DFT results

We ran PBE+U on Mg3V2O8 (space group Cmce, #64) and found that its lattice parameter along the a axis is 6.115 Å, its lattice constant b is 11.60 Å and its unit cell dimension c is 8.415 Å. Measurements on it find a = 6.065, b = 11.442, c = 8.316 Å (orthorhombic, powder XRD, on the paper's own axes).
We ran DFT (PBE) on Ir3AgCu4Al8 (space group Cm, #8) and found that its lattice parameter along the a axis is 17.31 Å, its lattice constant b is 4.217 Å, its unit cell dimension c is 7.279 Å, its density ρ is 7.899 g/cm^3, its mean nearest-neighbour distance is 2.505 Å and its lattice parameter β (conventional cell) is 114.0 deg.
When Ba2AgSb (space group Fm-3m, #225) is calculated with PBE+D3(BJ) (remark: without LO-TO splitting), the maximum zone-center phonon frequency (no LO-TO splitting) is 96 1/cm.
When Ti4VCN4 (space group R3m, #160) (+0.5% [0001] uniaxial strain) is calculated with DFT (PBE), the mean atomic volume is 9.5 A^3/atom.
We ran SevenNet-l3i5 (machine-learned potential) on CuInTe2 (space group I-42d, #122) (-0.75% biaxial strain parallel to (100)) and found that its E_strain is 0.520 meV atom⁻¹ and its mean in-plane normal stress in the tension-positive convention is -0.358 GPa.
When Hf3NbN4 (space group Pm-3m, #221) is calculated with LAK (remark: doubtful: it includes the strain energy of another functional's geometry), the E_f is -1.58 eV atom⁻¹.
We ran SevenNet-0 (machine-learned potential) on Fe3NiB4 (space group Pmn2_1, #31) (+1.5% biaxial strain parallel to (100)) and found that its E_strain is 2.265 meV atom⁻¹ and its mean in-plane normal stress in the tension-positive convention is 2.999 GPa.
We ran PET-OMat-S (machine-learned potential) on K2MnF4 (space group I4/mmm, #139) and found that its mean atomic volume is 17.3 A^3/atom.
We ran PET-OMat-S (machine-learned potential) on CoCu (space group P3m1) (+1% biaxial strain in the (0001) plane) and found that its mean atomic volume is 11.5 A^3/atom.
We ran rVV10 on SbNiS3 (space group C2/m, #12) (pressurized to 4.5 GPa) and found that its mean atomic volume is 19.0 A^3/atom.
We ran DFT (PBEsol) on TaNbVN3 (space group P3m1, #156) and found that its average DOS within approximately ±0.2 eV of the Fermi level is 0.124 states/eV per atom.
When Na2TaNbO6 (space group R3, #146) is calculated with DFT-LDA, the density ρ is 5.991 g/cm^3, the mean nearest-neighbour distance is 2.002 Å, the lattice parameter along the a axis is 5.428 Å, the unit cell dimension c is 13.55 Å and the mean Na-site bond distance (CN = 6) is 2.441 Å.
When Hf3Sn3N8 (space group R-3m, #166) is calculated with HSE06@PBE, the calculated minimum vertical band gap is 1.329 eV.
We ran DFT (PBEsol) on a two-dimensional (2D) nanosheet of GeTe (biaxial in-plane strain ε = +1%) and found that its valence band maximum below the vacuum level is 4.20 eV.
When C7Si5 (space group P3m1) is calculated with PET-OMat-S (machine-learned potential), the mean atomic volume is 10.2 A^3/atom.
We ran GFN1-xTB (tight binding) on WPtS4 (space group P-6m2, #187) (-2% biaxial strain parallel to (0001)) and found that its mean atomic volume is 16.2 A^3/atom.
When a sheet of Sn3PbS2Se2 (+1.5% biaxial strain in its plane) is calculated with PBE0@PBE (remark: doubtful), the EA is 2.83 eV.
We ran r2SCAN meta-GGA on Li2SiO3 (space group Cmc2_1, #36) and found that its electron band mass is 0.56 m0.
When LuNi5 (space group P6/mmm, #191) (-2.4% biaxial strain parallel to (11-20)) is calculated with MACE-MPA-0 (machine-learned potential), the mean atomic volume is 12.9 A^3/atom. As measured, unstrained LuNi5 (P6/mmm) has a volume of 13.39 Å³/atom (diffraction).
We ran DFT (PBEsol) on C40 TaSi2 and found that its density ρ is 9.178 g/cm^3, its mean nearest-neighbour distance is 2.565 Å, its lattice parameter along the a axis is 4.763 Å, its unit cell dimension c is 6.550 Å and its mean Si-site bond distance (CN = 10) is 2.680 Å. Experimentally, it has a density of 9140 kg/m³ (C40) and a = 4.773, c = 6.552 Å (CrSi2 type).
We ran HSE03 on VCuBr2F (space group P2/m, #10) and found that its net magnetic moment μ is 0.60 μB per atom.
We ran r2SCAN meta-GGA on SnZr2CGe2 (space group I-4m2, #119) (-1.5% biaxial strain parallel to (001)) and found that its average DOS within approximately ±0.2 eV of the Fermi level is 0.392 states/eV per atom and its mean in-plane normal stress in the tension-positive convention is -1.140 GPa.
We ran RPBE on bcc In and found that its average DOS within approximately ±0.2 eV of the Fermi level is 0.497 states/eV per atom and its mean Fermi speed is 13.78 10⁵ m/s.
When wurtzite CdS (space group P63mc) (+1% uniaxial strain along [11-20]) is calculated with DFT (PBEsol), the calculated energy band gap is 1.06 eV. As measured, unstrained CdS (wurtzite, P63mc) has a band gap of 2.5 eV (bulk).
We ran DFT-LDA on Ta3Nb3CN2 (space group P3m1, #156) (-2.25% biaxial strain parallel to (0001), zero out-of-plane strain) and found that its average DOS within approximately ±0.2 eV of the Fermi level is 0.379 states/eV per atom.
We ran DFT (PBE) on LuVFe5Al6 (space group Imm2, #44) and found that its E_f is -0.35 eV atom⁻¹.
We ran r2SCAN meta-GGA on LiTaO3 (space group R-3c) (at 8 GPa) and found that its orientationally averaged effective hole mass (harmonic average) is 0.733 m0.
When MgTi4O8 (space group R-3m, #166) (+1.6% biaxial strain parallel to (0001)) is calculated with GFN1-xTB (tight binding), the average DOS within approximately ±0.4 eV of the Fermi level is 0.718 states/eV per atom.
We ran DFT (PBEsol) on BaS2 (space group C2/c, #15) (+3% biaxial strain parallel to (001), zero out-of-plane strain) (remark: without LO-TO splitting) and found that its maximum zone-center phonon frequency (no LO-TO splitting) is 453 1/cm. Experiment gives BaS2 (C2/c) a highest zone-centre phonon of 474 cm⁻¹ (nanostructure, Raman).
When hcp Ag (space group P63/mmc) is calculated with DFT (PBE), the average DOS within approximately ±0.2 eV of the Fermi level is 0.292 states/eV per atom and the mean Fermi speed is 13.21 10⁵ m/s.
We ran DFT (PBEsol) on AuNiO2 (space group P-4m2, #115) (+1.2% [110] uniaxial strain) and found that its mean lateral strain ε_lat is -0.487 %.
We ran HSE06@PBE on In3GaO6 (space group R3, #146) (+1.5% biaxial strain parallel to (0001)) and found that its calculated energy band gap is 2.78 eV.